| Crystal | Space group | Case | Theory | Average volume per atom [A^3/atom] | measured |
|---|---|---|---|---|---|
| LiLuTe2 | R-3m, rhombohedral | - | r²SCAN | 27.9 | - |
| Au9AlSn2 | P4/mmm, tetragonal | - | MACE-MPA-0 (machine-learned potential) | 18.9 | - |
| Pd2NiSn4 | R-3m, rhombohedral | ε_[1-100] = +4.5%, uniaxial | r2SCAN+rVV10 | 20.1 | - |
| Cd5BeS3Te3 | Cm | -2.4% biaxial strain in the (001) plane | r²SCAN | 27.1 | - |
| AgCd2GaS4 | Pmn21 | -1.5% biaxial strain in the (001) plane | MACE-MPA-0 (machine-learned potential) | 23.9 | unstrained AgCd2GaS4 (Pmn21): volume 23.30 Å³/atom (293 K, diffraction) |
| ZrCu4Cd | F-43m, cubic | - | HSE06 | 14.6 | - |
| Ba3Sn2O7 | Cmmm, orthorhombic | biaxially strained by -1.6% in the (100) plane | r²SCAN | 15.4 | - |
| Rb2CdTiO4 | I-4, tetragonal | - | AM05 | 18.8 | - |